DFT results

formula & symmetry & observed & functional & remark & net moment [μB per atom] \\
\hline
Sr2BeCrN4 & I-4 & - & r2SCAN & - & 0.0 \\
Sc4NiTe2 & I4/mcm & - & PBE & - & 0.1 \\
NiSn2 & Fm-3m & - & r2SCAN & - & 0.0 \\
Cs3As & P6_3cm & - & r²SCAN+rVV10 & - & 0.0 \\
P4N2H4S4 & P1 & - & r²SCAN+D4 & - & 0.0 \\
MgTi2TaN5 & Cm & - & PBEsol & - & 0.0 \\
Ta2Mo2O11 & R-3m & - & r²SCAN+D4 & - & 0.0 \\
Fe3O2F5 & Cmmm & - & r²SCAN+U & - & 0.0 \\
KCu4Te4 & P-6m2 & - & r2SCAN & - & 0.0 \\
Tl2PoSe4 & I-42d & - & r²SCAN+rVV10 & - & 0.0 \\
Li2CdGe & I4/mmm & - & r2SCAN & - & 0.0 \\
LuGeCl7 & P-3 & - & HSEsol & - & 0.0 \\
PrPtBi & F-43m & - & r2SCAN & 4f moments left out & 0.0 \\
TlCuFe2S4 & Fmm2 & - & HSE06+D3 & - & 0.0 \\
CsCrBr3 & Cmcm & - & r²SCAN+rVV10 & - & 0.0 \\
LiInSnF6 & Pc & - & r2SCAN & - & 0.0 \\
Zr6RuZn2 & P-62c & - & r2SCAN & - & 0.0 \\
KB2H7 & Imm2 & - & r2SCAN & - & 0.0 \\
Co2F5 & C2/c & - & r²SCAN+U & - & 0.0 \\
RbNiCl3 & Pm-3m & - & PBE & - & 0.0 \\
Li3AcI6 & C2 & - & r²SCAN+rVV10 & - & 0.0 \\
PrMn2SiC & Cmcm & - & PBE & 4f moments left out & 0.6 \\
InMoF6 & Imma & - & PBEsol & - & 0.0 \\
ZrB & Cmcm & - & r2SCAN & - & 0.1 \\
RbCoMn3O8 & Cm & - & r²SCAN+rVV10 & - & 0.0 \\
Mn2Cr5O12 & Cc & - & r²SCAN+U & - & 1.1 \\
Fe3Co3Si2 & R3m & Fe1.5Co1.5Si (alloy, Fm-3m): saturation moment per atom 1.405 μB (1.8 K, SQUID magnetometry) & r2SCAN & - & 1.4 \\
Ta2Ni2SiP & Pmc21 & - & PBE & - & 0.0 \\
BaLaTi2O6 & P4/mmm & - & r2SCAN & the magnetic order is undecided & 0.0 \\
Sr2Nb5O9 & P4/mmm & - & r2SCAN & - & 0.0 \\
Ti2V3P3 & P6_3/mcm & - & r2SCAN & - & 0.0 \\
Ba2AgUO6 & I4/mmm & - & r²SCAN+U & - & 0.0 \\